crystal; symmetry; system; functional; remark; result; experimental value
CdPb3S2Se2; R-3m; (11-20) face, 4.2-Å-thick slab; HISS+SOC; doubtful: it includes the strain energy of another functional's geometry; surface energy σ 0.12 J/m2; -
AgRh2Se4; I41/amd; point defect Cl(Se), substituted fraction x = 1/16; r2SCAN; -; substitution energy E_sub -0.48 eV; -
UBaSi2O8; Cmcm; point defect Sb(Si), substituted fraction x = 1/4; PBEsol+U; -; theoretical energy separation between the highest filled and lowest empty states 0.397 eV; -
Zn2YbAs2; P-3m1; (11-20) face, 6.2-Å-thick slab; PBEsol; -; electronic density of states near the Fermi level (within about 0.2 eV) 2.152 states/eV per atom; -
NaPbIrH6; F-43m; Sb substituting for Pb, 1 in 4; r2SCAN; doubtful: the result may have an error that comes from the set-up or the analysis; average distance from the dopant site to its 12 nearest neighbors 2.620 Å; -
TaAlMg2N4; Pmn21; -; r2SCAN; -; "lattice parameter along the a axis 6.573 Å; b 5.823 Å; c 5.156 Å"; -
HfPt2S2Se4; P3m1; neutral S vacancy (next to 3 Hf), 36-atom cell; HSE06+D3(BJ); -; "theoretical widest band gap in the vicinity of the Fermi level 0.309 eV; theoretical energy separation between the highest filled and lowest empty states 0.251 eV"; -
ZnCdSe2; R3m; (11-20) face, 10.3-Å-thick slab; HSE06; -; theoretical E_g (direct) 2.381 eV; bulk ZnCdSe2 (alloy, F-43m): band gap = 2.1 eV (experimental value quoted from Adachi's 2009 compilation)
Sc5Sb4Te; I4/m; (0 0 1) face, 8.7-Å-thick slab; r2SCAN; -; electronic density of states near the Fermi level (within about 0.2 eV) 0.298 states/eV per atom; -
Ca2Ta2O7; C2/m; Mo substituting for Ta, 1 in 6; HSE06; -; "lattice parameter along the a axis 6.668 Å; b 9.776 Å; c 5.501 Å; average distance from the dopant site to its 4 nearest neighbors 1.856 Å; change in cell volume per atom -0.562 %"; -
InCuS2; Pna21; (0 1 0) face, 3.9-Å-thick slab; LDA; doubtful: it includes the strain energy of another functional's geometry; surface energy σ 0.60 J/m2; -
Sc4YN5; I4/m; (1 0 0) face, 7.2-Å-thick slab; PBEsol; -; surface energy σ 1.69 J/m2; -
Ga4BAs5; I-4; point defect V(As)^0 (next to 4 Ga), 40-atom supercell, referenced to the pure elements; AM05; doubtful: it includes the strain energy of another functional's geometry; formation enthalpy 2.87 eV; -
Ni9TiZrY; R3m; -; PBEsol; -; "electronic density of states near the Fermi level (within about 0.4 eV) 1.075 states/eV per atom; Hill shear modulus 76.90 GPa; polycrystalline Young's modulus (Hill) 202.7 GPa; max. Γ phonon freq. (computed cell) 373.1 cm^-1; enthalpy of mixing ΔH_mix from the R-3m end members YZr2Ni9 and YTi2Ni9 -1.194 meV/atom; Hill-averaged Poisson ratio 0.318"; -
Co3Mo2Si4; Imm2; (0 1 0) face, 17.3-Å-thick slab; SOGGA; -; work function Φ 4.57 eV; -
Al3IrTa2; P63/mmc; (10-10) face, 8.9-Å-thick slab; PBEsol; -; surface energy σ 2.06 J/m2; -